DFT-LDA predicts that tetragonal YSi2 (remark: doubtful: it includes the strain energy of another functional's geometry) has a formation energy of -0.62 eV per atom.
DFT-LDA predicts that Ni2AuAgSn4 (space group P2/m, monoclinic) has a formation energy of -0.25 eV per atom.
rev-vdW-DF2 gives ZrPt2SSe5 (space group P3m1, trigonal) a density ρ of 7.627 g cm⁻³, a mean NN distance of 2.558 Å, a unit-cell edge length a of 3.742 Å, a unit-cell edge length c of 16.31 Å and an average distance from the Zr site to its 6 nearest neighbors of 2.644 Å.
PET-OMat-S (machine-learned potential) gives Ti5Co (space group Cmmm, orthorhombic) a lowest ω_opt(Γ) (< 0 if imaginary) of 82.20 1/cm.
HLE17 gives TaTi2O6 (space group P312, trigonal) a total magnetic moment per atom of 0.11 Bohr magnetons per atom.
rVV10 predicts that C20H18 (space group C2, monoclinic) (ε_biax = +2.4% in the (001) plane) has a harmonic mean of the directional hole effective masses of 3.188 m_0, an energy difference ΔE with respect to the unstrained lattice of 0.329 meV per atom and an avg. in-plane stress (+ = tension) of 0.244 GPa.
MS2 gives MoInO4 (space group Cmmm) a calculated energy band gap of 0.79 eV.
HSE06 hybrid DFT predicts that ordered Mg0.25Cd0.25Zn0.5Te (space group P3m1, trigonal) has an effective mass of electrons of 0.13 m_0.
PBEsol+SOC predicts that CoNi4Al5 (space group P3m1, trigonal) (at 8 GPa) has a calculated energy band gap of 0.00 eV.
HSE06 hybrid DFT gives Be2Zn5S7 (space group R3m) an effective mass of electrons of 0.27 m_0.
HSE06 hybrid DFT gives LaLiCdAs2 (space group P3m1, trigonal) (ε_biax = +0.75% in the (0001) plane) an effective mass of electrons of 0.50 m_0.
DFT (PBEsol) gives CaNiO2 (space group P4/mmm, tetragonal) (at 4 GPa) (remark: doubtful) a total magnetic moment per atom of 0.11 Bohr magnetons per atom.
r2SCAN meta-GGA predicts that Co4NiCu (space group P-6, hexagonal) has a N(E) within ~0.2 eV of EF of 0.733 states/eV per atom, a degree of spin polarisation around EF of -62.42 %, a Hill shear modulus of 71.58 GPa, an E_VRH of 192.9 GPa, an elastic modulus C11 of 303.9 GPa and an elastic modulus C12 of 213.3 GPa.
r2SCAN meta-GGA gives Na2CuSbS4 (space group Pmm2, orthorhombic) a calculated energy band gap of 0.00 eV.
r2SCAN meta-GGA gives Nb2Mg (space group I4/mmm, tetragonal) an incompressibility of 92 GPa.
HSE06 hybrid DFT predicts that ordered In0.25Al0.75Sb0.25As0.75 (space group P3m1, trigonal) (ε_biax = +2% in the (0001) plane) has a unit-cell edge length a of 4.248 Å, a unit-cell edge length c of 13.59 Å, a density ρ of 4.241 g cm⁻³, a mean NN distance of 2.510 Å, a shortest In–neighbor distance in the first coordination shell of 2.623 Å and a d_max from In to its first coordination shell of 2.822 Å.
DD-RSH-CAM predicts that C6Cl2N4S2 (space group P21/c) (at 4 GPa) has a calculated energy band gap of 2.21 eV.
rVV10 predicts that C5H10F6N2O4S2 (space group P21/c) has a calculated energy band gap of 5.75 eV.
DFT (PBEsol) predicts that MgGeP2 (space group Amm2) has a N(E) within ~0.4 eV of EF of 0.209 states/eV per atom and an E − E(I-42d ordering) of 121.6 meV per atom.
HSE06+D3 predicts that ordered Ga0.5Al0.5Te (space group P-6m2, hexagonal) has a calculated direct gap Eg,dir of 1.846 eV, a Hill shear modulus of 13.49 GPa, an E_VRH of 33.09 GPa, an elastic modulus C11 of 75.62 GPa, an elastic modulus C12 of 18.66 GPa and an elastic modulus C13 of 5.14 GPa.
HSE12s gives Ca8Co (space group Fm-3m, cubic) (ε = +1.5% along [110], all other strain components zero) (remark: doubtful) a N(E) within ~0.2 eV of EF of 0.617 states/eV per atom.
DFT-LDA predicts that C16H11ISe (space group P1, triclinic) (remark: doubtful: it includes the strain energy of another functional's geometry) has a formation energy of 0.12 eV per atom.
DFT-LDA gives NiCu6 (space group R-3m, rhombohedral) (remark: doubtful: it includes the strain energy of another functional's geometry) a formation energy of 0.06 eV per atom.
HSE06 hybrid DFT predicts that WAlO4 (space group C2/m, monoclinic) (ε_biax = -1.2% in the (001) plane) has a unit-cell edge length a of 8.996 Å, a unit-cell parameter b of 5.646 Å, a unit-cell edge length c of 4.610 Å, a density ρ of 7.803 g cm⁻³, a mean NN distance of 1.891 Å and a shortest Al–neighbor distance in the first coordination shell of 1.883 Å. Experiment gives WAlO4 (C2/m) a = 9.069, b = 5.705, c = 4.541 Å (X-ray diffraction, on the paper's own axes). Experiment gives unstrained WAlO4 (C2/m) a density of 7.69 g/cm³ (single crystal).
PET-OMat-S (machine-learned potential) gives Ti4AlSiC2 (space group P-6m2) a formation energy of -0.78 eV per atom.
r2SCAN+D3(BJ)-ATM predicts that C6H11NO2 (space group P-1, triclinic) (+1% [010] uniaxial strain) has an energy difference ΔE with respect to the unstrained lattice of 0.050 meV per atom.
DD-RSH-CAM predicts that UO2H2 (space group R-3m, rhombohedral) has a calculated energy band gap of 5.43 eV.
HSE06 hybrid DFT gives Pd7Cd (space group Fm-3m) (-2.4% biaxial strain in the (110) plane) a calculated energy band gap of 0.00 eV.
vdW-DF3-opt1 gives Ag2HgSiSe3Te (space group Cm, monoclinic) (ε_biax = +1.5% in the (010) plane) a calculated energy band gap of 0.00 eV.
optB86b-vdW predicts that PuIn2 (space group Cmmm, orthorhombic) (remark: not the ground state) has a total magnetic moment per atom of 0.00 Bohr magnetons per atom.
DFT (PBEsol) gives VPSe (space group Immm, orthorhombic) (ε_biax = +1.5% in the (001) plane) a total magnetic moment per atom of 0.11 Bohr magnetons per atom.
PET-OMat-S (machine-learned potential) predicts that Co5Al (space group P-62m) (-2% biaxial strain in the (0001) plane) has a mean atomic volume of 10.8 Å3/atom.